Simulation summary

According to PBE, ZrNb3Si4 (Pm) (at 2 GPa) has an average volume per atom of 16 Å3/atom.
At the WC level, Co3 Fe5 (#229) (+1.6% biaxial strain in the (001) plane) shows a net magnetic moment μ of 2.3 Bohr magnetons per atom.
At the PBE level, a two-dimensional crystal of VS2 (vanadium disulfide) shows a work function of 5.5 eV.
At the PET-OMat-S (machine-learned potential) level, Hf3 N8 V5 (#25) (remark: without LO-TO splitting) shows a highest-frequency Γ mode without LO–TO splitting of 687 1/cm.
According to r2SCAN, RbSn2As3O12 (R-3) has an electron effective mass of 0.41 m0.
At the r²SCAN+rVV10 level, TiS2 (titanium disulfide) (#164) (+3% biaxial strain in the (0001) plane) shows a strain-induced change in total energy of 17.75 meV/atom and a direction-averaged in-plane stress σip (positive for tension) of 4.957 GPa.
According to r2SCAN, ordered ZnSe0.8Te0.2 (#119) has an electron effective mass of 0.12 m0.
According to LDA, fluorite-type cobalt disilicide (#225) has an average volume per atom of 12 Å3/atom. As measured, it has a volume of 12.87 Å³/atom (diffraction).
At the PBE level, As1 Cl1 Ga1 Li1 (#24) (at 6 GPa) shows a lowest ω_opt(Γ) (< 0 if imaginary) of 77.87 1/cm.
At the r2SCAN level, a two-dimensional crystal of Cl1 Sc1 Te1 (-2% uniaxial strain along a shortest lattice vector) shows an EA of 4.9 eV.
At the PBEsol level, C4 Hf3 N1 Zr2 (#8) (-3% biaxial strain in the (100) plane, other dimensions held) (remark: doubtful) shows a strain-induced change in total energy of 47.38 meV/atom.
According to PBEsol, Ga1 N6 Sc2 Y3 (#156) has a crystal density of 5.684 g/cm3, an average distance from each atom to its closest neighbor of 2.300 Å, an a-axis length of 3.293 Å, a cell parameter along the c axis of 15.87 Å and a mean bond length between the Ga site and its 6 nearest neighbours of 2.226 Å.
At the MACE-MPA-0 (machine-learned potential) level, Nb2 S5 (#5) (remark: doubtful: the cell is unstable against strain in DFT) shows a bulk modulus B0 of 16 GPa.
At the LDA level, Mo1 S3 Se1 Ta1 (#156) (+2% uniaxial strain along [1-100]) shows a density of states N(E) averaged over approximately EF ± 0.2 eV of 0.435 states/eV per atom, a strain-induced change in total energy of 4.188 meV/atom and a uniaxial tensile stress (negative in compression) of 3.700 GPa.
According to r2SCAN, Br2 Fe1 Ni1 P2 (#6) (at 9 GPa) has a density of states N(E) averaged over approximately EF ± 0.2 eV of 0.522 states/eV per atom.
At the GW (G0W0 from LDA) level, wurtzite boron nitride (+1% biaxial strain in the (11-20) plane) shows a computed smallest valence-to-conduction band gap at the same k-point of 10.27 eV. Experimentally, BN (hexagonal layered, P63/mmc) has a smallest direct gap of 6.36 eV (film, 300 K, photocurrent excitation spectroscopy).